DFT results

hybrid DFT (HSE06) gives Ba2Cu2O3 in No. 12 a formation enthalpy of -1.7 eV atom⁻¹.
OFR2 predicts that P replacing Si (site 5 of 8) in CGeSi8 in No. 44 (1 in every 40 substituted) (remark: doubtful: it includes the strain energy of another functional's geometry) has a ΔE_sub of 0.0 eV.
mBEEF gives neutral H in an interstitial position in BiPTi2 in No. 194 (32-atom supercell) a density of states N(E) averaged over approximately E_F ± 0.4 eV of 0.463 states/eV per atom.
r2SCAN+D3(BJ)-ATM gives Pt replacing Ag (site 4 of 4) in Ag4Ge2HgS7 in No. 9 (1 in every 8 substituted) a total spin magnetic moment of the cell of 1 Bohr magnetons and a highest spin magnetic moment among all atomic sites of 0.443 Bohr magnetons.
DFT (r2SCAN) predicts that In replacing Ge (site 1 of 3) in C4Ge3Si3 in No. 44 (1 in every 15 substituted) has a ΔE_sub of 0.3 eV.
r2SCAN+D3(BJ) gives O6ScSr2Zr in No. 12 a density of states N(E) averaged over approximately E_F ± 0.4 eV of 0.861 states/eV per atom.
DFT (r2SCAN) gives a neutral missing Al atom (site 1 of 3) in Al6As5P in No. 5 (48-atom supercell) a calculated largest energy gap near the Fermi level of 1.103 eV and a calculated HOMO-LUMO gap of 0.299 eV.
PBEsol+D3 gives a neutral missing S atom (site 2 of 2) in Al2BrClS2 in No. 8 (36-atom supercell) a calculated largest energy gap near the Fermi level of 2.301 eV and a calculated HOMO-LUMO gap of 2.301 eV.
MACE-MPA-0 (machine-learned potential) gives ClOPu in No. 129 a V/N of 18 Å3/atom. Experimentally, it has a volume of 18.22 Å³/atom (diffraction).
HSEsol gives Ge2Mn6P(10-10) in No. 189 (10.9 Å thick film) (remark: doubtful: it includes the strain energy of another functional's geometry) a surface energy γ of 1.5 J/m^2.
DFT (r2SCAN) predicts that CuSn4Ti in No. 124 has a C33 of 131.3 GPa, a C44 of 13.27 GPa, a ν_VRH of 0.350, a longitudinal sound speed in the polycrystalline material of 3.872 km/s, a S-wave velocity of the polycrystalline material of 1.858 km/s and a Debye temperature derived from elastic moduli of 225.3 K.
DFT (LDA) predicts that Fe2MnNi3 in No. 129 has a density of states N(E) averaged over approximately E_F ± 0.4 eV of 1.249 states/eV per atom, an electron spin polarization in an energy window around E_F of 16.75 % and a highest spin magnetic moment among all atomic sites of 2.466 Bohr magnetons.
WC gives ScY2Zn(110) in No. 99 (7.3 Å thick film) a work function Φ of 2.3 eV.
PBEsol+DMFT predicts that a (10-10) slab of As2CuZr6 (thickness t ≈ 13 Å (ordered-cell indices), Nb substitution at the outermost Zr sites) has a maximum dynamically screened moment of a d shell in the paramagnetic state of 0.620 Bohr magnetons, a maximum instantaneous local moment of a d shell of 1.897 Bohr magnetons and a quasiparticle mass enhancement 1/Z of 1.196.
DFT (r2SCAN) gives neutral O in an interstitial position in As3Be4Na in No. 166 (relative to the pure elements, supercell of 32 atoms) a ΔE_f of -2.3 eV.
SOGGA predicts that AlCV2 MAX phase in No. 194 has a density of states N(E) averaged over approximately E_F ± 0.4 eV of 0.531 states/eV per atom.